Q: What does M06 give for K2PtS2 (space group Immm) (+3% biaxial strain in the (010) plane, other dimensions held)?
A: The calculated smallest direct gap is 3.973 eV.

Q: What does CAM-B3LYP give for MgSr2BaSi2O8 (space group P-3m1, no. 164)?
A: The calculated smallest direct gap is 10.09 eV.

Task: estimate the r2SCAN+rVV10 result for SiC (space group P-6m2, no. 187) (ε_[11-20] = -0.5%, uniaxial).
Answer: calculated smallest direct gap 2.259 eV
Experimentally, unstrained SiC (3C, F-43m) has a smallest direct gap of 6.0 eV (298 K).

Q: What does DD-PBE0 give for InMgRbCl6 (space group P312, no. 149) (using the RbMgBiCl6 cell parameters)?
A: The calculated smallest direct gap is 7.196 eV.

Q: What does GW (G₀W₀@HSE06) give for half-Heusler TiPtGe (space group F-43m)?
A: The calculated smallest direct gap is 2.366 eV.

Task: estimate the M08-SO result for AlInP2 (space group P3m1, no. 156) (ε_[0001] = -2.25%, uniaxial).
Answer: calculated smallest direct gap 4.305 eV
Experimentally, Al0.5In0.5P (alloy, F-43m) has a smallest direct gap of 2.69 eV (film, 5 K).

Q: What does HSE06 give for Na3HF2 (space group Immm, no. 71) (ε = +1.6% along [001], all other strain components zero)?
A: The calculated smallest direct gap is 6.794 eV.

Q: What does HISS give for ZnCd2Mg3Se6 (space group P3m1, no. 156) (using the Mg3Cd2ZnS6 cell parameters)?
A: The calculated smallest direct gap is 2.860 eV.

Q: What does DSH give for ZrMgBaSe4 (space group P4/nbm, no. 125) (ε_biax = +2.4% in the (001) plane, all other strains zero)?
A: The calculated smallest direct gap is 4.302 eV.

Q: What does HISS give for AgAcOSe (space group P4/nmm, no. 129) (biaxial ε_∥ = +1.5%, (110) plane)?
A: The calculated smallest direct gap is 2.340 eV.

Q: What does GLLB-SC give for PH2F3 (space group Cmcm) (at 1 GPa)?
A: The calculated smallest direct gap is 10.71 eV.

Q: What does r2SCAN+rVV10 give for PbBaO3 (space group C2/m, no. 12)?
A: The calculated smallest direct gap is 1.697 eV.

Q: What does HSE06 give for ScYRb2Se4 (space group P2/m, no. 10) (ε_[001] = +1.2%, uniaxial)?
A: The calculated smallest direct gap is 2.525 eV.

Task: estimate the HSE06 result for AlAg2BS4 (space group I-4, no. 82) (biaxial ε_∥ = +0.75%, (001) plane).
Answer: calculated smallest direct gap 3.399 eV

Task: estimate the evGW0@r2SCAN result for 4H-SnS2 (space group P63mc) (+4.5% biaxial strain in the (0001) plane).
Answer: calculated smallest direct gap 1.898 eV
Measurements on unstrained SnS2 (P-3m1) find a smallest direct gap of 2.88 eV (optical measurement).

Q: What does GW (G₀W₀@r2SCAN) give for Sr3Ga3Ge2SbO14 (space group P321) (-1.5% biaxial strain in the (0001) plane)?
A: The calculated smallest direct gap is 5.782 eV.